DFT results

* CuHgInTe3 [Cm, monoclinic]: r2SCAN volume 32.0 Å³ per atom
* Gd2AgAl3 [Pmm2, orthorhombic]: r2SCAN volume 21.8 Å³ per atom
* 1T-PtTe2: optB88-vdW volume 25.9 Å³ per atom [experiment: volume 24.43 Å³/atom (diffraction)]
* Zr14Al28C34F [R3, rhombohedral], spin polarisation off: r2SCAN volume 12.0 Å³ per atom
* AgHg2BSe4 [I-4, tetragonal]: r²SCAN+rVV10 volume 23.8 Å³ per atom
* Sc6Co5 [I4/mmm]: r2SCAN volume 16.5 Å³ per atom
* Sr2VCl6 [P21/c, monoclinic]: r2SCAN volume 25.3 Å³ per atom
* BaCaNb4N8 [P-31m, trigonal]: r2SCAN volume 16.1 Å³ per atom
* LaCdAsO [P4/nmm, tetragonal]: r²SCAN+rVV10 volume 20.4 Å³ per atom
* Ba2GeSb4S10 [P42/mbc, tetragonal]: r²SCAN+rVV10 volume 25.9 Å³ per atom [experiment: volume 25.66 Å³/atom (293 K, diffraction)]
* MgTiF6 [R-3]: r2SCAN volume 13.2 Å³ per atom
* Ca3MoO6 [R-3, rhombohedral]: HSE06 volume 13.8 Å³ per atom